## 2H-GaP, biaxially strained by +3.6% in the (10-10) plane
DFT-LDA results
energy relative to the unstrained structure: 29.45 meV/atom
average in-plane normal stress (+ tensile, − compressive): 6.219 GPa

## ε-Au3In, biaxially strained by -0.75% in the (001) plane
HSE06 hybrid DFT results
volume per atom: 18 Å^3/atom
experimental value: unstrained Au3In (Pmmn): volume = 17.98 Å³/atom (diffraction)

## intermetallic Al8Ga (I4/mmm)
DFT (PBEsol) results
remark: without LO-TO splitting
highest optical phonon frequency at Γ: 280 cm⁻¹

## SiSn (P-6m2), biaxially strained by -2% in the (0001) plane
TM results
energy relative to the unstrained structure: 11.77 meV/atom
average in-plane normal stress (+ tensile, − compressive): -3.318 GPa

## intermetallic AgAu3Al (Cm)
DFT (PBEsol) results
volume per atom: 16 Å^3/atom

## intermetallic AgIn2Ga (Cm)
BEEF-vdW results
volume per atom: 24 Å^3/atom

## intermetallic YRhPdIn (F-43m)
r2SCAN meta-GGA results
remark: without LO-TO splitting
highest optical phonon frequency at Γ: 180 cm⁻¹

## Cs5AuO2Te (P4/mmm)
GW (G₀W₀@HSE06) results
calculated band gap Eg: 2.3 eV